Calculated properties

monoclinic KCuH2 (C2/c) | r²SCAN | density: 2.75 g/cm³ | cohesive energy: 2.55 eV/atom
monoclinic Tl2MnSe2 (C2/m) | r²SCAN+rVV10 | volume: 28.0 Å³ per atom
Co5O8 (R-3m) | r²SCAN+U | density: 5.44 g/cm³
rhombohedral Li2OsNbO6 (R3) | r²SCAN | net moment: 0.00 μB per atom
fluorite-type CoF2 | r²SCAN+U | volume: 10.3 Å³ per atom [measured: CoF2 (P42/mnm): volume = 11.69 Å³/atom (diffraction)]
KGaF4 (I-42m) | r²SCAN+rVV10 | volume: 16.9 Å³ per atom [measured: KGaF4 (Pnma): volume = 14.56 Å³/atom (diffraction)]
monoclinic NaMnF4 (C2/m), compare: structure | PBEsol against the same structure | energy in PBEsol above the lower structure in its try's report: 19 meV per atom
trigonal WSeS (P-3m1) | rev-vdW-DF2 | net moment: 0.00 μB per atom
orthorhombic Y2MgS4 (Cmc2_1) | HSE | calculated least direct gap: 2.69 eV
monoclinic BaGa2Ge4 (C2/m) | GGA-PBEsol | density: 5.52 g/cm³ | states at Fermi level: 0.29 per eV per atom
tetragonal PtCrO4 (I4_1md) | r²SCAN | largest atomic moment: 1.94 μB | magnetisation: 0.38 T | size of the spin polarisation at Fermi level: 100 % | lead of parallel spins over the best other order: 47 meV per magnetic atom
monoclinic Li2CaMgF6 (P2_1) | HSE | calculated band gap: 9.81 eV
Gd2Ir7 (R-3m) | r²SCAN | bulk modulus: 232 GPa
monoclinic LaMn6GaGe5 (Cm) | r²SCAN | volume: 16.5 Å³ per atom
ScW3OsB5 (Cmcm), no spin | r²SCAN | volume: 10.5 Å³ per atom
clinopyroxene MnGeO3 | r²SCAN+U+rVV10 | energy of formation: -1.99 eV per atom